We ran vdW-DF on intermetallic LaPdInGa (space group Cmmm) (cell parameters taken from LaNiInGa) and found that its density of states within about 0.2 eV of the Fermi energy is 0.696 states/eV per atom.

When rubidium oxide (RbO3) (space group I4/mcm) is calculated with GGA-PBE (remark: doubtful: the average over energy may be far from the value at the Fermi level itself, and can even change the other way), the density of states within about 0.4 eV of the Fermi energy is 0.678 states/eV per atom.

We ran PBE+D3(BJ) on In6SbAs5 (space group P3m1) (uniaxial strain ∥ [0001]: -3%) and found that its strain energy per atom is 6.716 meV per atom and its stress along the uniaxial loading direction (positive for tension) is -2.389 GPa.

When SiGe3 (space group P3m1) ((0001)-plane biaxial strain: +3%) is calculated with B3LYP (remark: doubtful: the step to a band edge, which was taken from another method's bands, may not hold here), the theoretical direct gap E_g,dir is 0.292 eV.

We ran r2SCAN meta-GGA on ThS2 (space group Pnma) (on the lattice of ThSe2) and found that its lowest Γ-point phonon frequency excluding acoustic modes (imaginary reported as negative) is 14.20 cm-1.

When Ti3V2CN4 (space group R3m) (external pressure of 3 GPa) is calculated with RPBE, the theoretical band-gap energy is 0.00 eV.

When magnesium scandium aluminum oxide (MgScAlO4) (space group R3m) (external pressure of 8 GPa) is calculated with GGA-PBEsol, the volume per atom is 10.3 Å^3/atom.

When NaCl-type HfC is calculated with DFT-LDA, the density of states within about 0.2 eV of the Fermi energy is 0.148 states/eV per atom.

We ran GGA-PBE on Pb3Sn2Se2Te3 (space group I4mm) (remark: doubtful: the gap is so narrow that the bands may be inverted) and found that its harmonic mean of the directional hole effective masses is 0.150 m_e.

When α-Ti2O3 ((10-10)-plane biaxial strain: +1%) is calculated with GFN1-xTB (tight binding), the volume per atom is 9.6 Å^3/atom. In the lab, unstrained Ti2O3 (R-3c) shows a volume of 10.53 Å³/atom (diffraction).

When a 2D sheet of SnPbSSe (+0.75% in-plane biaxial strain) is calculated with HSE06@PBE (remark: doubtful), the IP is 3.82 eV.

We ran DFT-LDA on Na4ZrCO6 (space group C2) (+3% (010) biaxial strain, out-of-plane dimension fixed) (remark: doubtful) and found that its harmonic mean of the directional hole effective masses is 4.619 m_e.

When Ti2SSe2Te (space group P3m1) is calculated with rVV10, the volume per atom is 23.6 Å^3/atom.

When W2Re2Se7Te (space group Pm) is calculated with PBE+D3(BJ), the minimum distance from Se to its nearest neighbors is 2.477 Å and the longest Se bond length in the first coordination shell is 2.587 Å.

We ran EAM (force field) on intermetallic Cu15Al4 (space group P4/mmm) ((001)-plane biaxial strain: +1.5%) and found that its strain energy per atom is 1.872 meV per atom and its mean biaxial stress (tension positive) is 1.590 GPa.

When Cd3Zn3STe5 (space group Cm) ((001)-plane biaxial strain: -1.5%) is calculated with PET-OMAD-S (machine-learned potential), the volume per atom is 28.7 Å^3/atom.

We ran r2SCAN meta-GGA on rhodium antimonide (Rh2Sb) (space group Fm-3m) and found that its theoretical density is 10.10 g/cm3, its ⟨d_NN⟩ is 2.596 Å, its unit-cell edge length a is 5.995 Å and its average nearest-neighbor distance at the 8-coordinate Sb site is 2.596 Å.

We ran WC on L10 NiFe (space group P4/mmm) (+1% (001) biaxial strain, out-of-plane dimension fixed) and found that its density of states within about 0.2 eV of the Fermi energy is 0.661 states/eV per atom, its mean Fermi velocity ⟨v_F⟩ is 4.399 10⁵ m/s, its spin polarisation in the vicinity of the Fermi level is -46.37 % and its largest local magnetic moment (spin contribution) is 2.639 Bohr magnetons. As measured, unstrained Fe0.5Ni0.5 (alloy, Fm-3m) has an ordered moment of 2.54 μB (single crystal, for Fe, 300 K, disordered, neutron scattering).

We ran GGA-PBEsol on intermetallic BaAl4 (space group I4/mmm) and found that its formation energy is -0.25 eV/atom. Measurements on it find a formation enthalpy of -28 kcal/mol (298 K).

When terbium telluride (TbTe2) (space group P4/nmm) ((001)-plane biaxial strain: +0.75%) is calculated with GGA-PBEsol, the density of states within about 0.2 eV of the Fermi energy is 2.699 states/eV per atom, the spin polarisation in the vicinity of the Fermi level is -93.75 %, the largest local magnetic moment (spin contribution) is 5.659 Bohr magnetons and the mean biaxial stress (tension positive) is 0.991 GPa.

We ran LDA (VWN) on Sc2Ge2Te5 (space group P-3m1) (uniaxial ε_[1-100] = +3%, ε_⊥ = 0) (remark: doubtful: it includes the strain energy of another functional's geometry) and found that its strain energy per atom is 18.49 meV per atom.

When intermetallic RuCoGaAl (space group P4mm) is calculated with TPSS, the theoretical band-gap energy is 0.00 eV.

We ran HSE06 hybrid DFT on vanadium tin telluride (VSnTe4) (space group P3m1) (collinear AFM, moments changing sign from one (10-10) plane to the next) and found that its net magnetization is 0.00 μB/atom.

We ran rVV10 on Ti2CSe2 (space group I4/mmm) (cell parameters taken from Ti2CS2) and found that its density of states within about 0.2 eV of the Fermi energy is 0.511 states/eV per atom.